First-principles data

[hybrid DFT (HSE06)] Ni3V2O8 (space group Cmce): formation energy per atom = -2.03 eV atom⁻¹
[PBEsol, at the ground state's structure] HfLa2MgO6 (space group R-3, no. 148): Ce(III) 5d level depth below E_C (est.) = 0.72 eV
[DFT (r2SCAN)] Mg6Zn7 (space group R-3m, no. 166): mass density = 4.49 g/cm³, energy relative to competing phases = 17 meV atom⁻¹, atomization energy per atom = 1.70 eV atom⁻¹, density of states at the Fermi level = 0.29 per eV per atom
[DFT (r2SCAN)] Ba2Ru7O18 (space group P-1), interstitial Mg (remark: may include the filling of a band): Mg–host binding energy for a single guest atom = 3.19 eV, voltage on addition of one Mg atom = 1.59 V
[r2SCAN+rVV10] CaO24P6Zr4 (space group R-3, no. 148): K_0 = 70 GPa
[DFT (r2SCAN)] CaNi4O6 (space group Cmcm, no. 63): shear modulus = 77 GPa, Young's modulus of elasticity = 203 GPa
[DFT (r2SCAN)] C3Hf4 (space group C2/c, no. 15): formation energy per atom = -0.99 eV atom⁻¹
[evGW0 from r2SCAN] Sr3MgGeN4 (space group Pnna): E_g^dir (evGW₀) = 2.96 eV
[hybrid DFT (HSE06)] InSbSe3 (space group R3m, no. 160): theoretical VBM–CBM gap = 0.70 eV [measured: InSbSe3 (Pnma): band gap = 0.92 eV (optical measurement)]
[r2SCAN+rVV10] Pb2CdO2I2 (space group C2/m): theoretical VBM–CBM gap = 2.54 eV
[the study of doping limits (r2SCAN+rVV10, against HSE06's band edges)] Hg3Rb2Se4 (space group Ibam, no. 72): n-type Fermi-level pinning position below the conduction band edge = 0.30 eV
[DFT (r2SCAN)] cubic CTi2 (100) surface (remark: on (100), with the saddle 0.30 eV below the gas): kinetic barrier to dissociative adsorption of H2O gas with the r2SCAN meta-GGA = 0.00 eV